DFT results

At the DFT (PBEsol) level, tetragonal Al4NiPtCu2 [P4/mmm] shows a density ρ of 7.834 g/cc, a mean NN distance of 2.546 Å, a unit-cell parameter a of 2.954 Å, a lattice constant c of 11.87 Å and an avg. NN distance at the Cu site (8 neighbors) of 2.562 Å.
At the MACE-MPA-0 (machine-learned potential) level, cubic CdAuDy6 [Pm-3] (under 6 GPa pressure) shows an average volume per atom of 25.1 Å3/atom.
According to LAK, tetragonal NbTa5Sb2 [P-4m2] (-2% biaxial strain parallel to (001)) has a DOS within ~0.2 eV of EF of 0.323 states/eV per atom, a strain energy of 21.27 meV per atom and a mean in-plane stress σ∥ (positive = tensile) of -9.217 GPa.
According to DFT (PBE), tetragonal ZrNbCN [P4/mmm] (under 16 GPa pressure) has an electronic density of states at the Fermi level N(EF) of 0.326 states/eV per atom and a mean magnitude of the group velocity on the Fermi surface of 8.369 10⁵ m/s.
According to rigid-ion Morse (force field), TiSiO4 [C2] (-1% biaxial strain in the (001) plane) has a strain energy of 1.025 meV per atom and a mean in-plane stress σ∥ (positive = tensile) of -0.778 GPa.
According to PBE0, NaLiCu2Se2 [Immm] has a theoretical direct gap Eg,dir of 2.587 eV.
According to DFT (PBEsol), monoclinic TiZrO4 [Pc] (under uniaxial strain of -0.75% in the [100] direction) (remark: doubtful) has an orientationally averaged effective hole mass (harmonic average) of 2.740 m_0.
According to PBE+D3(BJ), zinc-blende AgBr has a compression modulus of 32 GPa. When AgBr (Fm-3m) is measured, the bulk modulus is 37.77 GPa (isothermal).
At the PBEsol+D3(BJ) level, GaS [R3m] (+3.6% uniaxial strain along [0001], other dimensions held) shows a CBM effective mass of 0.44 m_0.
At the HSE06 hybrid DFT level, rutile HfO2 shows a theoretical energy gap of 5.63 eV. Measurements on HfO2 (phase not stated) find a band gap of 5.8 eV (approximate).
According to DFT-LDA, rhombohedral Al4C2Ge [R3m] (under 4 GPa pressure) has a dilatation ΔV/V of -4.699 %.
At the SevenNet-0 (machine-learned potential) level, orthorhombic Mn2Nb2TaSc [Imm2] ((001) plane strained biaxially by -3%, remaining dimensions unchanged) shows a strain energy of 37.71 meV per atom and a mean in-plane stress σ∥ (positive = tensile) of -12.98 GPa.